compound	symmetry	case	method	result	experiment
hexagonal TiAl (titanium aluminide)	P-6m2, hexagonal	(11-20) plane strained biaxially by -0.8%	GGA-PBE	a-axis length 2.872 Å; cell length c 4.608 Å; calculated density 3.739 g/cm³; mean nearest-neighbor separation 2.838 Å; smallest first-neighbour distance of titanium 2.838 Å; maximum distance from Ti to its first-shell neighbors 2.915 Å	unstrained TiAl (P4/mmm): density = 3.9 g/cm³
wurtzite ZnS	P63mc	started as wurtzite	GGA-PBE	a-axis length 3.843 Å; cell length c 6.302 Å; calculated density 4.016 g/cm³; mean nearest-neighbor separation 2.355 Å; shortest Zn nearest-neighbor distance 2.355 Å	a = 3.822, c = 6.259 Å (hexagonal), density = 4.09 g/cm³ (wurtzite 2H, X-ray density)
orthorhombic TiNiSi	Pnma	-	GGA-PBEsol	a-axis length 6.091 Å; lattice parameter b 3.627 Å; cell length c 6.951 Å; calculated density 5.825 g/cm³; mean nearest-neighbor separation 2.375 Å; smallest first-neighbour distance of nickel 2.283 Å	a = 6.148, b = 3.67, c = 7.017 Å (diffraction, on the paper's own axes)
monoclinic Pb2CrO5	C2/m, monoclinic	-	r²SCAN	a-axis length 13.99 Å; lattice parameter b 5.705 Å; cell length c 7.159 Å; calculated density 6.983 g/cm³; mean nearest-neighbor separation 1.890 Å; β angle of the conventional unit cell 114.6 °	a = 14.001, b = 5.675, c = 7.137 Å (on the paper's own axes), density = 7.01 g/cm³ (phoenicochroite)